ZnMg7 (P-6m2, No. 187) by PBEsol → volume 21.1 Å^3/atom
body-centered cubic sodium by PBEsol → volume 36.3 Å^3/atom [experiment: volume = 39.49 Å³/atom (293 K, diffraction)]
BaSi2 (barium disilicide) (R-3m, No. 166) by PBEsol → volume 26.5 Å^3/atom [experiment: BaSi2 (P-3m1): volume = 25.20 Å³/atom (diffraction)]
GaInN2 (P-4m2, No. 115) by PET-OMat-S (machine-learned potential) → volume 13.8 Å^3/atom
CdTe (cadmium telluride), at 2 GPa by r2SCAN+rVV10 → volume 33.3 Å^3/atom [experiment: CdTe (F-43m) at ambient pressure: volume = 34.01 Å³/atom (diffraction)]
Al2PSb (P-4m2, No. 115), -1.2% uniaxial strain along [110] by PBEsol+D3(BJ) → volume 23.7 Å^3/atom
ZrNbN2 (P-6m2, No. 187) by PBEsol → volume 11.0 Å^3/atom
W7Ta (Im-3m, No. 229) by PBE → volume 16.4 Å^3/atom